First-principles data

Measurements on MgSb2O6 (P42/mnm) find a formation enthalpy of -1733 kJ/mol (at 298 K, from the Gibbs energy and entropy). Calculations on trigonal MgSb<sub>2</sub>O<sub>6</sub> (magnesium antimonate) (space group P-31m) with PBEsol+D3(BJ) (remark: doubtful: it includes the strain energy of another functional's geometry) yield a heat of formation of -1.85 eV/atom.

Calculations on MoWO5 (space group C2/c) with PBEsol yield a calculated bandgap of 0.00 eV.

Calculations on tetragonal AgCo<sub>8</sub> (space group I4/mmm) with MACE-MPA-0 (machine-learned potential) yield a heat of formation of 0.16 eV/atom.

Calculations on rhombohedral Cl<sub>3</sub>Cs (space group R-3m) with HSE06 yield a density of 1.978 g/cc, an average nearest-neighbor distance ⟨d<sub>NN</sub>⟩ of 2.586 angstrom, an a of 5.721 angstrom, a unit-cell edge length c of 21.26 angstrom and a mean distance between the Cl site and its first-shell neighbors of 2.268 angstrom.

With PBEsol, we obtain for cubic NbO<sub>3</sub>Sr (ε<sub>biax</sub> = +1.6% in the (111) plane, all other strains zero) a calculated bandgap of 0.00 eV.

Calculations on hexagonal BiGeRb (space group P6<sub>3</sub>mc) with PET-OMAD-S (machine-learned potential) yield a cell volume per atom of 35.7 Å3/atom.

Calculations on PtNiCu3Al5 (space group P4mm) with HSE06 yield an electronic density of states near the Fermi level (within about 0.2 eV) of 0.187 states/eV per atom.

With HSE06, we obtain for orthorhombic Mn<sub>2</sub>SeTe (space group Pmmn) (remark: not the ground state) a highest spin magnetic moment among all atomic sites of 4.569 Bohr magnetons.